{"compound": "K1 Pd1 Sn4", "space_group": "I4/mcm", "method": "r2SCAN", "formation energy per atom [eV per atom]": -0.2}
{"compound": "Al1 Cs1 Te4 Zn2", "space_group": "Cmc2₁", "method": "r2SCAN", "formation energy per atom [eV per atom]": -0.7}
{"compound": "Fe1 La1 Sn2", "space_group": "P4/nmm", "method": "r2SCAN", "formation energy per atom [eV per atom]": -0.3}
{"compound": "B6 Ca2 Ir7 Pt2", "space_group": "C222", "method": "r2SCAN", "formation energy per atom [eV per atom]": -0.5}
{"compound": "Rb3Ru2F9", "space_group": "R3m", "method": "r²SCAN+rVV10", "formation energy per atom [eV per atom]": -2.5}
{"compound": "Na4SiSe4", "space_group": "I-42m", "method": "r2SCAN", "formation energy per atom [eV per atom]": -1.1}
{"compound": "Ba1 Ge6", "space_group": "Im3̄m", "method": "r2SCAN", "formation energy per atom [eV per atom]": -0.1}
{"compound": "Sr(OH)2", "space_group": "Cmc21", "method": "r²SCAN+rVV10", "formation energy per atom [eV per atom]": -1.9, "measured": "Sr(OH)2 (Pnma): formation enthalpy -959.4 kJ/mol (298 K)"}
{"compound": "PbLuO2F", "space_group": "Pnma", "method": "r²SCAN+rVV10", "formation energy per atom [eV per atom]": -2.9}
{"compound": "SrThF6", "space_group": "Cmmm", "method": "r2SCAN", "formation energy per atom [eV per atom]": -4.4}
{"compound": "Pa4 S4 Se1 V1", "space_group": "R3m", "method": "r2SCAN", "formation energy per atom [eV per atom]": -1.5}
{"compound": "RbBiF6", "space_group": "R-3", "method": "r²SCAN+rVV10", "formation energy per atom [eV per atom]": -2.4}
{"compound": "F6 Ir1 Li1", "space_group": "R3̄", "method": "PBE", "formation energy per atom [eV per atom]": -1.9}
{"compound": "Ni3 S2", "space_group": "R32", "method": "PBEsol", "formation energy per atom [eV per atom]": -0.5, "measured": "formation enthalpy -202.9 kJ/mol (298 K)"}
{"compound": "TaNbO3F4", "space_group": "P21", "method": "r²SCAN+rVV10", "formation energy per atom [eV per atom]": -3.2}
{"compound": "In3 U1", "space_group": "Pm3̄m", "system": "no spin", "method": "r2SCAN", "formation energy per atom [eV per atom]": 0.0, "measured": "In3 U1 (AuCu3 type, Pm-3m): formation enthalpy -63.7 kJ/mol (298 K, dynamic differential calorimetry)"}
{"compound": "As1 Cr1", "space_group": "P6₃/mmc", "method": "r2SCAN", "formation energy per atom [eV per atom]": -0.4}
{"compound": "B3 Ge4 Sc4", "space_group": "R3m", "method": "r2SCAN", "formation energy per atom [eV per atom]": -0.5}
{"compound": "Br3 Ti1", "space_group": "Cmcm", "method": "r²SCAN+U+rVV10", "formation energy per atom [eV per atom]": -1.4, "measured": "Br3 Ti1 (phase not stated): formation enthalpy -550.2 kJ/mol (298.15 K)"}
{"compound": "Li2 S1", "space_group": "P4/nmm", "method": "HSE06", "formation energy per atom [eV per atom]": -1.4, "measured": "Li2 S1 (Fm-3m): formation enthalpy -440 kJ/mol (298 K, thermochemical tables)"}
{"compound": "HfONH", "space_group": "Pnma", "method": "r2SCAN", "formation energy per atom [eV per atom]": -2.1}
{"compound": "LuCr3Se6", "space_group": "R-3", "method": "r²SCAN+rVV10", "formation energy per atom [eV per atom]": -1.1}
{"compound": "Ac1 O4 Pt2", "space_group": "I4₁/a", "method": "PBEsol", "formation energy per atom [eV per atom]": -1.6}
{"compound": "Mg5 Pb2 Se7", "space_group": "C2/m", "method": "r²SCAN+rVV10", "formation energy per atom [eV per atom]": -1.2}
{"compound": "1T-Ta₂CS₂", "space_group": "P3̄m1", "method": "r2SCAN", "formation energy per atom [eV per atom]": -1.1}
{"compound": "Gd3 Sn1", "space_group": "Pm3̄m", "method": "r2SCAN", "formation energy per atom [eV per atom]": -0.5}
{"compound": "TiO", "space_group": "P-62m", "method": "r2SCAN", "formation energy per atom [eV per atom]": -2.8, "measured": "TiO (phase not stated): formation enthalpy -542.7 kJ/mol (298.15 K)"}
{"compound": "Ba1 N1 Nb1 O2", "space_group": "P3₁21", "method": "PBE", "formation energy per atom [eV per atom]": -2.3}
{"compound": "Ca1 La2 Pt2", "space_group": "P4/mbm", "method": "PBE", "formation energy per atom [eV per atom]": -1.0}
{"compound": "B1 Ge1 Lu1 Ni4", "space_group": "F4̄3m", "method": "r2SCAN", "formation energy per atom [eV per atom]": 0.0}
{"compound": "MgCo4F10", "space_group": "C2", "method": "r²SCAN+U", "formation energy per atom [eV per atom]": -2.6}
{"compound": "As1 Pu1 Se1", "space_group": "P4/nmm", "method": "r2SCAN", "formation energy per atom [eV per atom]": -1.5}